DFT results

InS (P63/mmc), sheet, 2 layers; HSE06@PBE; valence band maximum below the vacuum level 6.59 eV
hexagonal LiBC (P63/mmc), (11-20) facet, 4.1-Å-thick slab; r2SCAN meta-GGA; valence band maximum below the vacuum level 3.87 eV
rhombohedral GeSb2Se2Te2 (R3m), 2D sheet, 1 monolayer; rev-vdW-DF2 (remark: doubtful); valence band maximum below the vacuum level 5.10 eV
trigonal SnGe3 (P3m1), (11-20) facet, 4.2 Å slab, dangling bonds saturated with H; r2SCAN meta-GGA; valence band maximum below the vacuum level 5.52 eV
Sr2TiSnO6 (I4/m), (100) surface, 5.7 Å film; DFT (PBEsol); valence band maximum below the vacuum level 5.50 eV
orthorhombic LiSiNO (Pca21), (100) facet, 7.9-Å-thick slab; r2SCAN meta-GGA; valence band maximum below the vacuum level 6.19 eV
alumotantite (AlTaO4), (010) facet, 11.3-Å-thick slab; HSE06@PBE; valence band maximum below the vacuum level 8.33 eV
monoclinic BaLa2ZrO6 (P21/c), (001) facet, 6.0-Å-thick slab; DFT (PBE); valence band maximum below the vacuum level 4.35 eV
LuGaO3 (C2/m), (001) surface, 6.0 Å film; HSE06 hybrid DFT; valence band maximum below the vacuum level 7.37 eV
tetragonal Bi2OS2 (P4/nmm), 2D sheet, 2-layer; r2SCAN+D3(BJ); valence band maximum below the vacuum level 5.14 eV
trigonal InGaSe2 (P-3m1), 2D sheet, 1 monolayer; HSE06 hybrid DFT (remark: doubtful); valence band maximum below the vacuum level 6.56 eV
Hf2Zr3S10, 2D sheet; r2SCAN meta-GGA; valence band maximum below the vacuum level 6.78 eV
3C-GaP, (110) facet, 3.8-Å-thick slab; PBE+D4; valence band maximum below the vacuum level 5.59 eV; vs observed: ionisation energy = 6.01 eV ((110) face)
rhombohedral Al5P3As2 (R3m), (11-20) facet, 5.9-Å-thick slab; DFT (PBEsol); valence band maximum below the vacuum level 5.49 eV
tetragonal NbVO4 (I41md), (110) facet, 4.7-Å-thick slab; r2SCAN meta-GGA; valence band maximum below the vacuum level 5.46 eV
SnSe2, 2D sheet; DFT (PBEsol); valence band maximum below the vacuum level 5.98 eV
orthorhombic ZnSiN2 (Pna21), (100) facet, 5.2-Å-thick slab; DFT (PBE); valence band maximum below the vacuum level 5.65 eV
Sb4SSe2Te3 (Cm), sheet, 2 layers; PBE+D3(BJ) (remark: doubtful); valence band maximum below the vacuum level 5.13 eV
tetragonal Al3PAs2 (I-4m2), (100) facet, 6.0-Å-thick slab; PBEsol+D3(BJ); valence band maximum below the vacuum level 5.32 eV
GeSi2N4 (P21/m), (010) surface, 4.5 Å film; DFT (PBEsol); valence band maximum below the vacuum level 5.95 eV
hexagonal GaTe (P63/mmc), 2D sheet, 2-layer; rev-vdW-DF2; valence band maximum below the vacuum level 5.13 eV; vs observed: GaTe (C2/m): ionisation energy = 4.95 eV
InGaP2 (Pmn21), (100) surface, 8.0 Å film; PBE+D3(BJ); valence band maximum below the vacuum level 5.31 eV
wurtzite AlN (P63mc), (10-10) surface, 5.4 Å film; PBE0@PBE; valence band maximum below the vacuum level 7.00 eV; vs observed: AlN (P63mc): ionisation energy = 9.5 eV (air-exposed epitaxial film, unchanged after sputter and anneal, synchrotron ARUPS)
MoSeTe, 2D sheet; DFT (PBEsol) (remark: doubtful); valence band maximum below the vacuum level 4.90 eV
trigonal Ga3Al3As2PSb3 (P31m), (10-10) facet, 18.8-Å-thick slab; PBE+D3; valence band maximum below the vacuum level 4.43 eV
diamond cubic Si (Fd-3m), (001) surface, 4.1 Å film, hydrogen-capped; LAK; valence band maximum below the vacuum level 5.99 eV
tetragonal ScInN2 (P4/mmm), (110) facet, 9.1-Å-thick slab; DFT (PBEsol); valence band maximum below the vacuum level 3.89 eV
cubic Na3PS4, (001) facet, 17.3-Å-thick slab; DFT (PBEsol); valence band maximum below the vacuum level 5.72 eV
low cristobalite (SiO2), (100) facet, 7.6-Å-thick slab; DFT (PBEsol); valence band maximum below the vacuum level 8.04 eV; vs observed: SiO2 (amorphous): ionisation energy = 9.4 eV
orthorhombic PbO (Pmn21), 2D sheet, 4-layer; DFT-LDA; valence band maximum below the vacuum level 4.93 eV
rhombohedral Pb2SeTe (R-3m), (11-20) facet, 4.4-Å-thick slab; DFT (PBEsol); valence band maximum below the vacuum level 4.76 eV
rhombohedral Al2AsSb (R3m), (11-20) facet, 10.6-Å-thick slab; DFT (PBE); valence band maximum below the vacuum level 4.97 eV